{"formula": "BaSnO₂ (barium tin oxide)", "sg": "P4mm", "xc": "optB88-vdW", "computed direct gap Eg,dir [eV]": 1.396}
{"formula": "AlN (aluminum nitride)", "sg": "Fm3̄m", "xc": "GW (G₀W₀@PBE)", "computed direct gap Eg,dir [eV]": 7.164, "measured": "AlN (F-43m): smallest direct gap = 5.93 eV (film, spectroscopic ellipsometry)"}
{"formula": "intermetallic ScAuSn", "sg": "F4̄3m", "case": "in the LuAuSn lattice", "xc": "DFT-PBE", "remark": "doubtful: the gap is so narrow that the bands may be crossed or inverted", "computed direct gap Eg,dir [eV]": 0.980}
{"formula": "hexagonal diamond Si", "sg": "P6₃/mmc", "case": "under biaxial strain of -1.5% in the (0001) plane", "xc": "HSE06@PBE", "computed direct gap Eg,dir [eV]": 1.973, "measured": "unstrained Si (Fd-3m): smallest direct gap = 3.37 eV (298 K)"}